First-principles data

Within rSCAN, InBP2 in P-4m2 is found to have a calculated band gap E_g of 0.47 eV.
defect chalcopyrite zinc gallium selenide in I-4 was studied in PET-OMAD-S (machine-learned potential), where its Voigt–Reuss–Hill shear modulus equals 26.92 GPa, its aggregate Young's modulus Y (VRH) equals 66.20 GPa, its elastic stiffness c11 equals 60.56 GPa, its elastic stiffness c12 equals 27.44 GPa, its elastic stiffness c13 equals 30.66 GPa and its elastic stiffness c33 equals 69.91 GPa.
Within DFT-PBE, Ru4TiSc3 in Im-3m (remark: doubtful: it includes the strain energy of another functional's geometry) is found to have an excess enthalpy over a mechanical mixture of Pm-3m ScRu and Pm-3m TiRu of 7.439 meV/atom.
Within PBE+D3(BJ), CuAu-ordered In0.5Ga0.5P in P-4m2 is found to have a m_h* (harmonic average over directions) of 0.171 m₀.
MgSiS3 in R-3 was studied in DFT-PBEsol, where its atomic volume equals 17.6 Å3/atom.
Within DFT-PBEsol, CsCl-type RuZr (-1.5% (001) biaxial strain) is found to have a calculated band gap E_g of 0.00 eV.
scheelite-type CaMoO4 in I41/a was studied in DFT (LDA), where its atomic volume equals 12.1 Å3/atom. As measured, it has a volume of 12.99 Å³/atom (298 K, diffraction).
Within GLLB-SC, Ba2PI in R-3m is found to have a m_h* (harmonic average over directions) of 1.549 m₀.